Simulation summary

## CuAsH4 (Cmmm, No. 65)
DFT (LDA) results
ΔHf: 0.31 eV/atom

## SnCd2F6 (Cmcm, No. 63)
DFT (PBEsol) results
remark: doubtful: it includes the strain energy of another functional's geometry
ΔHf: -2.15 eV/atom

## Ga4InP4As (R3m, No. 160)
DFT (LDA) results
ΔHf: -0.32 eV/atom

## SnGe3Si2N8 (Pm, No. 6)
DFT (PBEsol) results
remark: doubtful: it includes the strain energy of another functional's geometry
ΔHf: -0.37 eV/atom

## ZrPbPBr, freestanding sheet
DFT (LDA) results
remark: doubtful: it includes the strain energy of another functional's geometry
ΔHf: -0.79 eV/atom

## HfSiC2 (P3m1)
DFT (PBE) results
ΔHf: -0.12 eV/atom

## CrVS4 (P-6m2, No. 187)
DFT (LDA) results
remark: doubtful: it includes the strain energy of another functional's geometry
ΔHf: -0.95 eV/atom

## Pd3NiGe2Si2 (Pm, No. 6)
DFT (PBE) results
remark: doubtful: it includes the strain energy of another functional's geometry
ΔHf: -0.42 eV/atom

## ordered Hf0.25Ti0.75O2 (Pmmm, No. 47)
LAK results
remark: doubtful: it includes the strain energy of another functional's geometry
ΔHf: -3.50 eV/atom

## Cd4SSeTe2 (P4/mmm, No. 123)
SevenNet-l3i5 (machine-learned potential) results
ΔHf: -0.35 eV/atom

## Ga3AlAsP2Sb (Amm2)
DFT (r2SCAN) results
ΔHf: -0.45 eV/atom

## CrB-type HfAl (Cmcm, No. 63)
DFT (PBE) results
ΔHf: -0.42 eV/atom
measured: formation enthalpy = -79.79 kJ/mol (direct synthesis calorimetry)

## Ca2TlTaO6 (P4/mmm, No. 123)
rev-vdW-DF2 results
remark: doubtful: it includes the strain energy of another functional's geometry
ΔHf: -2.34 eV/atom

## KLiTa2O6 (R3m, No. 160)
DFT (PBE) results
ΔHf: -2.65 eV/atom

## HfWV2O8 (Cmmm, No. 65), spin-polarized, FM
DFT (PBE) results
ΔHf: -2.52 eV/atom

## ordered TaGe0.5Si1.5 (Amm2, No. 38)
PW91 results
ΔHf: -0.29 eV/atom

## NbSn2Se6 (C2/m, No. 12)
PBE+D3(BJ) results
ΔHf: -0.47 eV/atom

## CaPbRu2O6 (Imm2, No. 44)
MACE-MPA-0 (machine-learned potential) results
ΔHf: -1.50 eV/atom

## NaNbO3 (sodium niobate) (Amm2, No. 38)
MACE-MPA-0+D3(BJ) (machine-learned potential) results
ΔHf: -2.59 eV/atom
measured: NaNbO3 (Pbcm): formation enthalpy = -1315.9 kJ/mol (298 K)

## ZnSiN2 (zinc silicon nitride) (R3m, No. 160)
SevenNet-l3i5 (machine-learned potential) results
ΔHf: -0.52 eV/atom

## Pd2Ni6GeSi7 (Pm, No. 6)
PET-OMat-S (machine-learned potential) results
ΔHf: -0.44 eV/atom

## ordered In0.5Ga0.5Te (P-3m1, No. 164)
DFT (LDA) results
remark: doubtful: it includes the strain energy of another functional's geometry
ΔHf: -0.30 eV/atom

## Mg14GaSb (P-6m2, No. 187)
DFT (PBE) results
ΔHf: -0.04 eV/atom

## MgCd2ZnO4 (R3m, No. 160)
DFT (LDA) results
ΔHf: -1.59 eV/atom